| crystal | space group | case | functional | remark | result | measured |
|---|---|---|---|---|---|---|
| trigonal Cu2YCaGe2 | P-3m1 | (11-20) face, 6.3 Å film | r2SCAN meta-GGA | - | WF 4.10 eV | - |
| spinel VMg2O4 | - | substitutional Ta impurity at the Mg site, 1 in 8 | HSE06 hybrid DFT | - | energy of substitution -0.10 eV | - |
| Ba6Mg2In | Fmmm | - | HSEsol | - | calculated energy band gap 0.00 eV | - |
| scheelite-type BaWO4 | I41/a | Gd substituting for Ba, 1 in 4 | DFT (PBEsol) | - | lattice parameter along the a axis 5.510 Å; lattice parameter c 12.08 Å; doped-site bond distance d_avg, averaged over the 8 nearest neighbours 2.485 Å; volumetric strain based on volume per atom -7.008 % | - |
| monoclinic GaCsSe2 | C2/c | - | HSE06 hybrid DFT | - | shortest nearest-neighbor distance 2.421 Å | - |
| MgPtCu4 | F-43m | Ag substituting for Mg, 1 in 4 | r2SCAN meta-GGA | - | lattice parameter along the a axis 6.792 Å; doped-site bond distance d_avg, averaged over the 16 nearest neighbours 2.858 Å; volumetric strain based on volume per atom -0.114 % | - |
| rhombohedral Zn2Hg2CdS5 | R3m | substitutional Al impurity at the Cd site, 1 in 4 | r²SCAN+SOC | - | energy of substitution -0.47 eV | - |
| Hg3STe2 | I-4m2 | (100) surface, 6.7 Å film | DFT (PBEsol) | - | surface energy per unit area 0.20 J/m² | - |
| rhombohedral Sn4Pt3 | R-3m | neutral missing Sn atom (7-fold site), 28-atom cell, Sn-rich | DFT (PBEsol) | - | defect formation energy 1.47 eV | - |
| Ba15ZrCa8Au8 | I4mm | - | WC | - | DOS within ~0.4 eV of EF 1.076 states/eV per atom | - |
| tetragonal Ag8As | I4/mmm | substitutional Zn impurity at the Ag site (next to 11 Ag and 1 As), 1 in 24 | DFT (PBEsol) | - | energy of substitution -0.13 eV | - |
| orthorhombic Ni3Co4 | Immm | - | EAM (force field) | - | Voigt–Reuss–Hill shear modulus 111.2 GPa; Young's modulus (Voigt–Reuss–Hill average) 288.9 GPa; Hill-averaged Poisson ratio 0.299; longitudinal sound velocity vl (polycrystalline) 6.869 km/s; vt (polycrystal) 3.675 km/s; ΘD (elastic) 535.7 K | - |
| 1T-SnSe2 | P-3m1 | Pb substituting for Sn, 1 in 9 | LDA (VWN) | - | calculated HOMO-LUMO gap 0.000 eV | - |
| tetradymite-type Sb2SeTe2 | R-3m | Fe substituting for Sb, 1 in 14 | r²SCAN+rVV10 | - | calculated maximum gap around the Fermi energy 0.267 eV; calculated HOMO-LUMO gap 0.267 eV | undoped Sb2SeTe2 (R-3m): band gap = 0.34 eV (296 K, optical transmission) |
| orthorhombic Al4CuAg2 | Imm2 | (010) face, 7.7 Å film | r2SCAN meta-GGA | doubtful: the cells may differ in a second way, such as a distortion that only some of them made, so their differences needn't come from the stated change | DOS within ~0.2 eV of EF 0.320 states/eV per atom | - |
| tetragonal In3NSb2 | I-4m2 | - | r2SCAN meta-GGA | - | E_f 0.11 eV/atom | - |
| hexagonal Fe6Ge2P | P-62m | neutral missing Ge atom, 27-atom cell | DFT (PBEsol) | - | DOS within ~0.4 eV of EF 0.756 states/eV per atom; spin polarization around the Fermi energy -62.74 %; total spin moment per cell 36.54 μ_B; largest local magnetic moment (spin contribution) 2.479 μ_B | - |
| YAlN2 | Pna21 | (010) surface, 10.5 Å film | r2SCAN meta-GGA | - | CBM depth below vacuum 1.53 eV | - |
| trigonal CaBaLi2P2 | P-3m1 | (11-20) face, 8.8 Å film | DFT (PBEsol) | - | surface energy per unit area 0.75 J/m² | - |
| monoclinic PdZr2Se6 | C2/m | - | r2SCAN meta-GGA | - | volume 21.9 A^3/atom | - |
| monoclinic Sn5Ge7 | Cm | substitutional Si impurity at the Ge site (site 2 of 7), 14.3% Si | r2SCAN meta-GGA | - | lattice parameter along the a axis 22.11 Å; unit-cell edge length b 4.254 Å; lattice parameter c 7.004 Å; doped-site bond distance d_avg, averaged over the 4 nearest neighbours 2.524 Å; volumetric strain based on volume per atom -1.103 % | - |
| orthorhombic Cu2GeS3 | Imm2 | substitutional Mn impurity at the Ge site, 1 in 5 | PET-OMat-S (machine-learned potential) | - | energy of substitution -0.53 eV | - |
| monoclinic K2HOCl | P2_1/m | (100) face, 12.1 Å film | HSE06 hybrid DFT | - | calculated min. direct gap 4.877 eV | - |
| HfNbMn2 | P4/mmm | - | PBEsol+SOC | - | DOS within ~0.2 eV of EF 0.776 states/eV per atom; largest local magnetic moment (spin contribution) 0.312 μ_B; largest absolute orbital contribution to an atom's magnetic moment 0.006 μ_B | - |